Simulation summary

Calculations on MnGeP2 (space group I-42d) (on the r2SCAN structure) with PBEsol with its own U and V yield a spin moment of manganese of 4.23 μ_B.
With hybrid DFT (HSE06), we obtain for hexagonal perovskite Ba5Nb4O15 a ΔH_f of -3.0 eV atom⁻¹.
Calculations on delta-niobium nitride with revPBE yield a unit-cell parameter a of 4.436 angstrom. As measured, it has a = 4.393 Å (fcc, 298 K).
Calculations on D019 lanthanum trialuminide with PET-MAD (a learned potential that was trained on r2SCAN), at its own relaxed structure and not DFT's yield an atomic volume of 22 Å³ per atom.
With revPBE+D3, we obtain for perovskite lanthanum indate a calculated E_g (direct) of 2.91 eV.
Calculations on SrIn2As2 (space group P63/mmc, #194) with BEEF-vdW yield an atomic volume of 30 Å³ per atom.
Calculations on perovskite KZnF3 (space group Pm-3m) (on the r2SCAN structure) with RPA yield a bulk elastic modulus of 81 GPa. Experiment gives KZnF3 (Pm-3m) a bulk modulus of 79.97 GPa (cubic perovskite, 295 K, adiabatic, from single-crystal elastic constants, ultrasonic pulse).
Calculations on β-GaS (space group P63/mmc) with r2SCAN+D4 yield a low-frequency dielectric constant of 8. When it is measured, the static permittivity is 8.63 (average over crystal directions).
Calculations on antifluorite magnesium stannide (space group Fm-3m, #225) with revPBE+D3 yield a unit-cell parameter a of 6.672 angstrom. When it is measured, a = 6.765 Å (diffraction).
With RPBE, we obtain for YAG (YAG) (space group Ia-3d, #230) (remark: the highest polar mode's) an ω_TO(Γ) of 739 cm^-1.
With HSE06+D3, we obtain for CaF2 (space group Fm-3m) a calculated E_g (direct) of 9.80 eV. In the lab, it shows a smallest direct gap of 12.1 eV (far-UV reflectance).
Calculations on Zn3P2S8 (space group P-4n2, #118) with DFT-PBEsol yield an atomic volume of 21 Å³ per atom. In experiments on Zn3P2S8 (P-4n2), the volume is 21.31 Å³/atom (diffraction).
With rev-vdW-DF2, we obtain for Mo (space group Im-3m) a longitudinal velocity of sound of 6.50 km s⁻¹, a transverse sound velocity of 3.45 km s⁻¹ and a Θ_D of 458 K. Measurements on Mo (Im-3m) find a longitudinal speed of sound of 6250 m/s, or 6.25 km/s (bcc), a transverse speed of sound of 3.35 km/s (298 K) and a Debye temperature of 380 K (bcc, mean value).
With DFT-PBEsol, we obtain for CuMnO2 (space group C2/m, #12) an atomic volume of 11 Å³ per atom. In experiments on it, the volume is 11.38 Å³/atom (diffraction).
With r2SCAN+D3, we obtain for cubic SrTiO3 (space group Pm-3m) (remark: without LO-TO splitting) a top zone-centre optical mode of 545 cm^-1. As measured, SrTiO3 (Pm-3m) has a highest zone-centre phonon of 546.1 cm⁻¹ (cubic perovskite, single crystal, 300 K, FTIR reflectivity).
With DFT-PBE, we obtain for CrB-type PrNi a unit-cell parameter a of 3.880 angstrom, a cell length b of 10.713 angstrom and a cell parameter along the c axis of 4.337 angstrom. Measurements on it find a = 3.831, b = 10.543, c = 4.369 Å (diffraction, on the paper's own axes).
With HSE06+D3, we obtain for helvite (Be3Mn4Si3O12S) (remark: D3 may have made this false) an atomic volume of 12 Å³ per atom. Measurements on it find a volume of 12.14 Å³/atom (diffraction).
Calculations on spinel zinc chromite with DFT-PBE yield an atomic volume of 11 Å³ per atom. As measured, it has a volume of 10.32 Å³/atom (298 K, diffraction).
Calculations on Li2Pt3B (space group P4332) with BEEF-vdW yield a ΔH_f of -0.6 eV atom⁻¹.
With hybrid DFT (HSE06), we obtain for perovskite potassium tantalate a unit-cell parameter a of 3.986 angstrom. In the lab, KTaO3 (Pm-3m) shows a = 3.989 Å (cubic perovskite).
Calculations on CsLu7Se11 (space group Cmce) with BEEF-vdW yield a unit-cell parameter a of 16.189 angstrom, a cell length b of 14.077 angstrom and a cell parameter along the c axis of 19.809 angstrom. In the lab, CsLu7Se11 (Cmce) shows a = 15.849, b = 13.858, c = 19.509 Å (293 K, diffraction, on the paper's own axes).
With SCAN, we obtain for NaCl-type holmium nitride a unit-cell parameter a of 4.837 angstrom. As measured, it has a = 4.874 Å (NaCl type).
With optB88-vdW, we obtain for chalcopyrite cadmium tin arsenide a bulk elastic modulus of 49 GPa.
Calculations on Ba3Tb2P4S16 (space group Pbcn) with BEEF-vdW yield a ΔH_f of -1.2 eV atom⁻¹.
Calculations on spinel CuRh2S4 (space group Fd-3m) with OFR2 yield a magnetic moment of 0.0 μ_B/atom.
With RPA, we obtain for hawleyite (cadmium sulfide) (at the r2SCAN geometry) a bulk elastic modulus of 65 GPa. Experimentally, CdS (P63mc) has a bulk modulus of 62 GPa.
With r2SCAN+D4, we obtain for orthorhombic yttrium orthoferrite (space group Pnma, #62) (remark: the highest polar mode's) an ω_TO(Γ) of 549 cm^-1.
Calculations on L12 Pd3Pb with hybrid DFT (HSE06) yield a unit-cell parameter a of 4.073 angstrom. When it is measured, a = 4.035 Å (L1_2).
Calculations on BaSn2S5 (space group Pccn) (on the r2SCAN+rVV10 structure) with DD-RSH-CAM with spin-orbit coupling yield a calculated E_g (direct) of 2.96 eV.
Calculations on calcium silicon nitride (space group Pbca, #61) (at the r2SCAN geometry) with G0W0 from r2SCAN yield a calculated E_g (direct) of 5.37 eV. In experiments on it, the optical gap is 4.16 eV (orthorhombic, approximate value, diffuse reflection spectrum).
Calculations on Li2SO4·H2O (space group P21, #4) (geometry: r2SCAN-rVV10) with DFT (r2SCAN) yield a clamped-ion dielectric permittivity ε(∞) of 2.23.
With r2SCAN+D3, we obtain for B6P (space group R-3m) a longitudinal velocity of sound of 13.6 km s⁻¹, a transverse sound velocity of 8.84 km s⁻¹ and a Θ_D of 1406 K. When it is measured, the Debye temperature is 1160 K (boron carbide type, from elastic constants, sound velocities).